First-principles data

CsCaI₂Br [Pmmm, no. 47], +1% isotropic strain within the (001) plane; RPBE; calculated energy gap 3.76 eV
Ge₃Si₃N₈ [Pm, no. 6], +1.6% isotropic strain within the (010) plane; r²SCAN; calculated energy gap 3.58 eV
HfZrS₄ [P1, no. 1]; HSE; calculated energy gap 1.58 eV
InGaO₃ [Cm, no. 8], +3% isotropic strain within the (100) plane; HSE06@PBE; calculated energy gap 2.34 eV [expt.: unstrained InGaO3 (β-Ga2O3 type, C2/m): band gap 3.3 eV (approximate)]
LiIO3 [P63], +2% biaxial strain in the (0001) plane; GW (G0W0 from PBE); calculated energy gap 5.65 eV [expt.: unstrained LiIO3 (P63): band gap 4.0 eV (298 K)]
lead dihydride [Pnma, no. 62]; HSE06@PBE; calculated energy gap 1.38 eV
NiAgIn [P6₃/mmc, no. 194]; WC; calculated energy gap 0.00 eV
AlB₇P₈ [P6̄m2, no. 187]; r2SCAN+D3(BJ); calculated energy gap 0.34 eV
SnGe [Pm, no. 6]; vdW-DF-cx; calculated energy gap 0.00 eV
w-boron nitride [P6₃mc, no. 186], +1.6% isotropic strain within the (101̄0) plane; GW (G0W0 from PBE); calculated energy gap 6.72 eV [expt.: unstrained BN (hexagonal, P63/mmc): band gap 6.4 eV (approximate)]
zinc-blende GaN [F-43m], +1% biaxial strain in the (110) plane; GGA-PBEsol; calculated energy gap 1.57 eV [expt.: unstrained GaN (zincblende, F-43m): band gap 3.3 eV (0 K)]
SnPtS₄ [P2/m, no. 10], +1% isotropic strain within the (100) plane; GW (G0W0 from PBE); calculated energy gap 1.24 eV
RuPtCuAl₃ [Pmmm, no. 47]; GGA-PBE; calculated energy gap 0.00 eV
LuLaTe₆ [Amm2, no. 38]; DFT-LDA; calculated energy gap 0.00 eV
GaAlNAs [Pmm2], -2% uniaxial strain along [001]; GGA-PBEsol; calculated energy gap 0.00 eV
Cd₂SSe [P3m1, no. 156], -4.5% isotropic strain within the (0001) plane; HSE06@PBE; calculated energy gap 1.41 eV
α-GeTe [R3m], +1.5% uniaxial strain along [11-20], other dimensions held; PBE0@PBE; calculated energy gap 1.09 eV [expt.: unstrained GeTe (R3m): optical gap 0.8 eV (crystalline, approximate absorption edge, probably Burstein-shifted above the true gap)]
CuInO2 [P3m1], -2.25% biaxial strain in the (0001) plane; DFT-LDA; calculated energy gap 0.00 eV
ScTaPd₂Ge₂ [R3m, no. 160], at the lattice parameters of ScTaPd₂Sn₂; GW (G0W0 from PBEsol); calculated energy gap 0.70 eV
Sc₄Al₃N₇ [R3̄m, no. 166], ordered R3̄m structure with 29% unlike-atom pairs; GGA-PBEsol; calculated energy gap 0.33 eV
SrZn₂Sb₂ [P3̄m1, no. 164], pressurized to 8 GPa; DFT-LDA; calculated energy gap 0.00 eV [expt.: SrZn2Sb2 (P-3m1) at ambient pressure: band gap 0.27 eV (polycrystal, thermal gap from the Seebeck maximum)]
TaNb3As2Bi2 [Pmm2]; HSEsol; calculated energy gap 0.00 eV
Pb2HfTiO6 [Fm-3m]; GGA-PBE; calculated energy gap 2.44 eV
HfMoTe₄ [Pm, no. 6]; GGA-PBE; calculated energy gap 0.00 eV